DFT results

Crystal & Symmetry & Case & Theory & Remark & Result & measured \\
\hline
TaW3C2N2 & P3m1 & - & PET-OMAD-S (machine-learned potential) & - & formation energy -0.34 eV/atom & - \\
Pt7Au & Fm-3m & - & N12 & - & volume per atom 15.4 Å³/atom & - \\
TaNb2Mo2Rh & I4mm & at 4 GPa & DFT-HSE06 & - & density of states within about 0.4 eV of the Fermi energy 0.464 states/eV per atom & - \\
trigonal BaSi2 & - & (0001)-plane biaxial strain: +1.5%, cell clamped out of plane & DFT-HSE06 & - & density of states within about 0.2 eV of the Fermi energy 0.200 states/eV per atom; avg. Fermi velocity v_F 6.122 10⁵ m/s; strain energy per atom 5.333 meV per atom; average in-plane stress (tensile positive) 2.186 GPa & - \\
1T-PtS2 & P-3m1 & -1.5% biaxial strain in the (10-10) plane & SevenNet-l3i5+D3(BJ) (machine-learned potential) & - & volume per atom 17.3 Å³/atom & unstrained PtS2 (P-3m1): volume = 18.26 Å³/atom (diffraction) \\
In3Al2As5 & R3m & at 3 GPa & DFT-r2SCAN & - & calculated band gap E_g 0.95 eV & - \\
Ca3IrC4 & C2/m & - & MACE-MPA-0 (machine-learned potential) & without LO-TO splitting & highest phonon wavenumber at q = 0 (without LO–TO splitting) 1628 1/cm & - \\
RhCu5 & P4/mmm & - & DFT-r2SCAN & - & volume per atom 11.9 Å³/atom & - \\
Sr3SnSe4 & Pm-3m & - & PET-OMAD-S (machine-learned potential) & - & bulk modulus K 48 GPa & - \\
CaZnSi2N4 & I-4 & - & MS1 & - & formation energy -0.93 eV/atom & - \\
HfW3S6Te2 & P3m1 & - & DFT (LDA) & - & density of states within about 0.4 eV of the Fermi energy 0.165 states/eV per atom & - \\
Mg5PdGa & P4/mmm & - & revTPSS & - & volume per atom 20.0 Å³/atom & - \\
LiTaIrAl & F-43m & biaxial ε_∥ = +1.5%, (001) plane & DFT-HSE06 & - & calculated lowest direct band-gap energy E_dir 1.930 eV & - \\
EuLa2Ga3 & P4/mmm & - & DFT-PBEsol & - & net magnetic moment μ 1.13 μB/atom & - \\
CsZnAs & P63/mmc & - & PET-OMAD-S (machine-learned potential) & - & volume per atom 29.8 Å³/atom & - \\
Pt4Ta3Nb & I4/mmm & - & DFT-r2SCAN & - & formation energy -0.69 eV/atom & - \\